When delafossite PdCoO₂ (R3̄m) (10 GPa) is calculated with r2SCAN meta-GGA (remark: doubtful: two programs disagree under PBEsol), the Drude plasma energy (along c) is 0.237 eV and the resistivity times mean free path, ρλ (along c) is 6306 10⁻¹⁶ Ω m². Experimentally, PdCoO2 (R-3m) at ambient pressure has a plasma energy of 0.285 eV (single crystal, along c, 295 K, polarized reflectance).
We ran r2SCAN meta-GGA on HfZr4Ga (P4/mmm) (remark: doubtful) and found that its Drude plasma energy (along c) is 2.849 eV.